Calculated properties

When BaReO3 in P63/mmc is calculated with r2SCAN, the net magnetic moment μ is 0.00 Bohr magnetons per atom.

We ran HSE06 on Ga$_2$TiSe$_4$ in P3m1 and found that its ΔE$_f$ is -0.93 eV/atom.

When Zn5InGaO8 in P21/m is calculated with r2SCAN, the mean atomic volume is 11.8 Å^3/atom.

We ran r2SCAN on Mn$_2$Co$_5$Si$_{12}$ in P4/mmm and found that its mean atomic volume is 12.0 Å^3/atom.

We ran r2SCAN on silver(I) molybdate in Fddd and found that its ε$_∞$ (r2SCAN) is 4.56.

We ran r2SCAN on HfSn in P213 and found that its mass density is 10.99 g/cm^3, its decomposition energy ΔE$_d$ (compound minus competing phases) is 98 meV per atom, its cohesive energy per atom is 5.11 eV/atom and its electronic density of states at the Fermi level N(E$_F$) is 0.86 per eV per atom.

When LiMnCrO4 in P4122 is calculated with r2SCANh, the net magnetic moment μ is 0.00 Bohr magnetons per atom.

When Be$_8$BCl$_3$F$_{16}$ in P2 is calculated with HSE06, the calculated band-gap energy is 6.42 eV.

We ran r2SCAN on CaPd$_9$Hg$_2$(011) surface in Fmmm and found that its surface energy is 1.14 J m⁻².

When Pt$_9$Al(201) surface in P$\bar{1}$ is calculated with r2SCAN, the work function is 5.59 eV.

We ran r2SCAN on TiRu$_4$Al$_5$(100) surface in Cmmm and found that its surface energy is 1.41 J m⁻².

In experiments on Cs2SiAs2 (Ibam), the volume is 35.06 Å³/atom (diffraction). We ran r2SCAN+rVV10 on Cs$_2$SiAs$_2$ in P4$_2$/mcm and found that its mean atomic volume is 35.0 Å^3/atom.